HSEsol predicts that LaCoNb2O7Br (P4/mmm) (+0.75% biaxial strain in the (001) plane) has a largest local magnetic moment (spin contribution) of 2.692 Bohr magnetons.
r2SCAN predicts that Ba2Fe2O5 (dibarium ferrite) (No. 123) (up-up-down-down antiferromagnetic order) has a largest local magnetic moment (spin contribution) of 3.658 Bohr magnetons. In experiments on BaFeO2.5 (monoclinic vacancy-ordered perovskite, P21/c), the ordered moment is 3.8 μB (for Fe, 300 K, neutron powder diffraction).
mBEEF gives IrBa3O6 (No. 12) ((010) biaxial strain, ε = -1.2%) a largest local magnetic moment (spin contribution) of 1.580 Bohr magnetons.
HSE06 gives GaCoSrO6 (No. 149) a largest local magnetic moment (spin contribution) of 0.913 Bohr magnetons.
LDA gives Mn2SiSe4 (No. 121) a largest local magnetic moment (spin contribution) of 4.314 Bohr magnetons.
PBEsol predicts that MnLi2Cl4 (No. 82) (120-degree spiral spin configuration) has a largest local magnetic moment (spin contribution) of 4.335 Bohr magnetons and an energy relative to the ferromagnetically initialized state of -1.606 meV per Mn atom.
BEEF-vdW gives C30H16N9 (No. 2) (pressurized to 2 GPa) a largest local magnetic moment (spin contribution) of 0.000 Bohr magnetons.
r2SCAN gives KCoF3 (potassium trifluorocobaltate(II)) (No. 123) (+1.5% [001] uniaxial strain) a largest local magnetic moment (spin contribution) of 2.733 Bohr magnetons and a longitudinal stress in uniaxial tension (+) or compression (−) of 2.105 GPa. Experimentally, unstrained KCoF3 (P4/mmm) has an ordered moment of 3.33 μB (powder, for Co, neutron diffraction).